Simulation summary

Calculations on monoclinic La3AsOS2 in C2/m, no. 12 with PBEsol yield a cell volume per atom of 24 Å^3/atom. With HSE06, we obtain for theta-CuAl2 (biaxial ε∥ = -2.4%, (100) plane) a cell volume per atom of 14 Å^3/atom. Experimentally, unstrained CuAl2 (I4/mcm) has a volume of 14.96 Å³/atom (diffraction). Calculations on cubic perovskite NbNaO3 (P = 8 GPa) with SCAN0 yield a cell volume per atom of 12 Å^3/atom. As measured, NbNaO3 (Pm-3m) at ambient pressure has a volume of 12.24 Å³/atom (diffraction). Calculations on hexagonal Ti6CoGa2 intermetallic in P-62m, no. 189 with HSE06 yield a cell volume per atom of 16 Å^3/atom. With r2SCAN, we obtain for orthorhombic Mg2SbPO6 in Cmcm, no. 63 a cell volume per atom of 12 Å^3/atom. Calculations on L12 Pt3Sn in Pm-3m with PET-OMAD-S (machine-learned potential) yield a cell volume per atom of 16 Å^3/atom. When it is measured, the volume is 16.00 Å³/atom (diffraction). Calculations on orthorhombic cadmium fluoride (CdF2) in Pnma, no. 62 with PET-MAD-S 1.6+D3(BJ) (machine-learned potential) yield a cell volume per atom of 12 Å^3/atom. Experiment gives CdF2 (Fm-3m) a volume of 13.03 Å³/atom (diffraction). With MACE-MPA-0 (machine-learned potential), we obtain for Pd4Ni3Ga in I4/mmm a cell volume per atom of 14 Å^3/atom. With HSE06, we obtain for tetragonal potassium calcium bromide (K2CaBr4) in I4/mmm, no. 139 a cell volume per atom of 38 Å^3/atom. Calculations on tetragonal In4Cu4Pd4Ti2ZrHf in I-42m, no. 121 with PBEsol yield a cell volume per atom of 16 Å^3/atom. With PBEsol, we obtain for Sr2CaPBi in P4/mmm a cell volume per atom of 35 Å^3/atom. With r2SCAN, we obtain for tetragonal CuIn5 intermetallic in P4/mmm, no. 123 a cell volume per atom of 23 Å^3/atom. Calculations on orthorhombic hafnium palladium nitride (Hf2PdN) in Cmcm, no. 63 (+3% [100] uniaxial strain) with MACE-MPA-0 (machine-learned potential) yield a cell volume per atom of 15 Å^3/atom. Calculations on rhombohedral barium lanthanum tin oxide (BaLa2SnO6) in R-3, no. 148 with r2SCAN yield a cell volume per atom of 17 Å^3/atom. Calculations on trigonal cesium manganese vanadium fluoride (CsMnVF6) in P312, no. 149 with r2SCAN yield a cell volume per atom of 19 Å^3/atom. With LAK, we obtain for KCdGeO3F in P-6m2 a cell volume per atom of 18 Å^3/atom. With rev-vdW-DF2, we obtain for trigonal GeSb4STe6 in P-3m1, no. 164 a cell volume per atom of 30 Å^3/atom. With SOGGA, we obtain for orthorhombic Cd3MgSe3Te in Pmm2, no. 25 (biaxial ε∥ = -1%, (001) plane) a cell volume per atom of 23 Å^3/atom. Calculations on tetragonal ScNb4Fe5 intermetallic in P4/mmm, no. 123 (+2.4% [100] uniaxial strain) with PBEsol yield a cell volume per atom of 14 Å^3/atom. Calculations on CaNiO2 in Pmmn (at 2 GPa) with PBEsol yield a cell volume per atom of 11 Å^3/atom. With PBEsol, we obtain for PbMg2Se2Te in P3m1 a cell volume per atom of 25 Å^3/atom. With r2SCAN, we obtain for monoclinic tin gallium telluride (SnGa4Te7) in Pc, no. 7 a cell volume per atom of 35 Å^3/atom. Calculations on monoclinic ordered InSe0.5S0.5 in P2/m, no. 10 with AM05 yield a cell volume per atom of 25 Å^3/atom. Calculations on hexagonal SbCl5 in P63/mmc, no. 194 with HSE06+D3 yield a cell volume per atom of 33 Å^3/atom. In the lab, it shows a volume of 31.50 Å³/atom (diffraction).